SiGe [I-4m2]
functional: HSE06
computed band gap: 1.10 eV
expt.: Si0.5Ge0.5 (alloy, amorphous): optical gap 1.45 eV (film, hydrogenated a-Si,Ge:H, about 50 at.% Ge, glow discharge, Tauc plot)

scheelite LaNbO₄, at 9 GPa
functional: PBEsol
computed band gap: 4.10 eV
expt.: LaNbO4 (monoclinic fergusonite, C2/c) at ambient pressure: band gap 4.35 eV (powder, UV-vis diffuse reflectance)

Tb₁₂Mn₆Pb [Im3̄, No. 204]
functional: PBE
E_f: 0.04 eV atom⁻¹

RuPdZnPb [P4mm, No. 99], -1.6% biaxial strain in the (001) plane
functional: PBEsol
a: 3.174 Å
lattice parameter c: 6.294 Å
mass per unit volume: 12.57 g/cm3
mean distance to the closest neighbouring atom: 2.685 Å
shortest Pd nearest-neighbour distance: 2.668 Å
maximum first-shell bond length around palladium: 3.443 Å

RbLaAu₄O₈ [I4̄, No. 82], -1.2% biaxial strain in the (001) plane
functional: PBEsol
remark: doubtful
directionally averaged hole effective mass (harmonic mean): 3.275 m0

LaYGa2O6 [P4/mmm]
functional: revPBE
computed band gap: 3.05 eV

TiO₂ [P6₂22, No. 180]
functional: LDA
energy per atom referenced to the P3121 structure: 0.04 meV per atom

stannite Cu₂CoSiS₄, at 2.5 GPa
functional: TPSS
near-Fermi-level density of states (DOS, window half-width ≈ 0.4 eV): 0.265 states/eV per atom
maximum site-projected spin moment: 2.034 Bohr magnetons

ordered NbAs₀.₅P₀.₅ [Imm2, No. 44], -0.75% biaxial strain in the (001) plane
functional: LAK
near-Fermi-level density of states (DOS, window half-width ≈ 0.2 eV): 0.147 states/eV per atom

BaSrHf2O6 [Fm-3m]
functional: PBEsol
energy measured from that of the P4/mmm ordering with an unlike-pair fraction of 33%: 3.794 meV per atom

CoV2Se4 [C2/m], +2% uniaxial strain along [100], other dimensions held
functional: LDA
computed band gap: 0.00 eV

Pt [Fm-3m]
functional: LDA
near-Fermi-level density of states (DOS, window half-width ≈ 0.2 eV): 1.760 states/eV per atom
⟨vF⟩: 4.399 10⁵ m/s

In4SbAs3 [P3m1], +0.8% biaxial strain in the (0001) plane
functional: PBE
computed band gap: 0.00 eV

NaLa4VO8 [Cmmm]
functional: r²SCAN
net magnetic moment μ: 0.00 Bohr magnetons per atom

AgIn [P-6m2], +4.5% biaxial strain in the (0001) plane
functional: PBE
lowest ω_opt(Γ) (< 0 if imaginary): 70.07 cm⁻¹

WMoS4 [P-6m2], +1.5% biaxial strain in the (0001) plane
functional: PBE+D3(BJ)
a: 3.199 Å
lattice parameter c: 12.06 Å
mass per unit volume: 6.341 g/cm3
mean distance to the closest neighbouring atom: 2.414 Å
shortest W nearest-neighbour distance: 2.417 Å
maximum first-shell bond length around tungsten: 2.417 Å